diffusion Monte Carlo on cohesion (with LDA's fixed nodes, against r2SCAN+rVV10) predicts that triclinic (ClO2F)2(Cl2)(ClF3)2 (P-1, No. 2) has a change in cohesive energy on going from DFT to diffusion QMC of -0.35 eV per atom.
PBE gives Cs3Bi7 (R3) a cell volume per atom of 55.9 A^3/atom.
r2SCAN+U predicts that monoclinic Cs3MnO4 (P2_1/m, No. 11) has a ρ_calc of 4.70 g cm⁻³ and a decomposition energy (negative if stable) of -168 meV/atom.
r2SCAN+rVV10 predicts that orthorhombic K2LiVP2 (Ibam, No. 72) has a max. atomic moment of 1.39 Bohr magnetons, a magnetisation μ_0M of 0.00 T and a ferromagnetic stabilization energy relative to the lowest competing magnetic order of -25 meV per magnetic atom.
r2SCAN+rVV10 predicts that tetragonal Zr5Te4 (I4/m, No. 87) has an enthalpy of formation of -0.98 eV per atom.
PBEsol gives CrB-type ZrAl (Cmcm) a computed bandgap energy of 0.00 eV. In experiments on it, the band gap is 0 eV (metallic, no gap).
r2SCAN+rVV10 predicts that tetragonal LuYPd2Bi2 (P-4m2, No. 115) has a cell volume per atom of 24.1 A^3/atom.
HSE06 predicts that alpha-PbO2-type TiO2 has a cell volume per atom of 10.1 A^3/atom. Measurements on TiO2 (P42/mnm) find a volume of 10.39 Å³/atom (300 K, diffraction).
r2SCAN+U predicts that Cs2Co2O5 (C2/c) has a magnetic moment of 0.00 μB/atom.
PBE predicts that tetragonal VSbO4 (I4_1md, No. 109) has an enthalpy of formation of -1.76 eV per atom.
HSE06 gives rhombohedral LiNO3 (R-3c, No. 167) a computed bandgap energy of 5.25 eV.
HSE06 predicts that trigonal Ba3Ag3Bi2Sb (P3m1, No. 156) has a computed E_g^dir of 0.26 eV and a ρ_calc of 7.10 g cm⁻³.
r²SCAN gives Lu2O2Se (P-3m1) a ρ_calc of 9.45 g cm⁻³, a decomposition energy (negative if stable) of -75 meV/atom and an atomisation energy per atom of 6.72 eV per atom.
PBEsol predicts that monoclinic Fe2O(AsO4) (Cc, No. 9) has a magnetic moment of 0.00 μB/atom.
r²SCAN gives rhombohedral BaMg(CO3)2 (R-3, No. 148) a ρ_calc of 3.84 g cm⁻³, a decomposition energy (negative if stable) of 2 meV/atom and an atomisation energy per atom of 5.93 eV per atom. Experimentally, BaMg(CO3)2 (norsethite, R32) has a density of 3.838 g/cm³ (powder, X-ray density).
r2SCAN+rVV10 predicts that monoclinic VS2Br2 (C2/m, No. 12) has an enthalpy of formation of -0.82 eV per atom.
r2SCAN+U predicts that monoclinic MnCrO3(OH) (Cc, No. 9) has a max. atomic moment of 2.77 Bohr magnetons, a magnetisation μ_0M of 1.18 T and a ferromagnetic stabilization energy relative to the lowest competing magnetic order of 6.2 meV per magnetic atom.
rev-vdW-DF2 gives rhombohedral LiSn2P2 (R-3m, No. 166) a ρ_calc of 4.64 g cm⁻³, a decomposition energy (negative if stable) of 7 meV/atom and a Fermi-level density of states of 0.32 per eV per atom.
r²SCAN predicts that rhombohedral LiGa(CO3)2 (R-3, No. 148) has a bulk elastic modulus of 87 GPa.
r²SCAN gives orthorhombic Ba2ScGaS5 (Ima2, No. 46) a ρ_calc of 3.85 g cm⁻³, a decomposition energy (negative if stable) of 32 meV/atom and an atomisation energy per atom of 4.82 eV per atom.
r²SCAN predicts that monoclinic SbTe2 (C2/m, No. 12) has a ρ_calc of 5.97 g cm⁻³, a decomposition energy (negative if stable) of 36 meV/atom and an atomisation energy per atom of 2.43 eV per atom.
r²SCAN gives Mg2Ir (I4/mmm) a magnetic moment of 0.00 μB/atom.
r²SCAN gives tetragonal CuCr2O4 (I4_1/amd, No. 141) (transition: Curie) a magnetic disordering energy of 34 meV per spin, a local magnetic moment size in the magnetically disordered state relative to the ordered state of 99 % and a pressure change ΔP induced by magnetic disorder of -0.1 GPa.
r²SCAN gives ZnMn2O3 (Cc) a maximum altermagnetic splitting ΔE_max of 0.37 eV, an average altermagnetic (AM) splitting of opposite-spin bands of 0.069 eV and an energy of the lowest non-altermagnetic order relative to the lowest altermagnetic order of 2.5 meV per magnetic atom.